Simulation summary

r2SCAN+D3(BJ) predicts that a sheet of InGaSe2 (P3m1) (1 layer) has a calculated energy band gap of 2.02 eV. r2SCAN+rVV10 gives the (100) surface of Co4Ni5 (I4/mmm) (3.7 Å film) a calculated energy band gap of 0.00 eV. DFT-HSE06 gives Co₂WNb₂Ti (I4mm) a calculated energy band gap of 0.00 eV. SCAN+rVV10 predicts that a (101̄0) slab of hexagonal Be₃N₂ (9.8 Å thick film) has a calculated energy band gap of 3.20 eV. Measurements on Be3N2 (Ia-3) find a band gap of 3.8 eV (film, ellipsometry). DFT-HSE06 predicts that a (100) slab of Ga₂PtIrBa (P4/nmm) (6.6 Å thick film) has a calculated energy band gap of 0.00 eV. HSE12s+SOC gives a (110) slab of NbY₄N₅ (I4) (10.6 Å thick film) a calculated energy band gap of 0.00 eV. DFT-HSE06 predicts that CoZr₄ (Ibam) has a calculated energy band gap of 0.00 eV. DFT-r2SCAN gives a (010) slab of Pd₅Se₄ (P2₁/c) (9.2 Å thick film) a calculated energy band gap of 0.00 eV. BEEF-vdW predicts that a (110) slab of GaZnFe₄ (C2/m) (7.0 Å thick film) has a calculated energy band gap of 0.00 eV. DFT-r2SCAN gives Cu₅ZrSc₄ (P4/mmm) a calculated energy band gap of 0.00 eV. DFT-HSE06 gives Co₃WTi₂Ge₃ (Amm2) a calculated energy band gap of 0.00 eV. DFT-PBEsol gives B₄AlP₃As₂ (Imm2) a calculated energy band gap of 0.42 eV.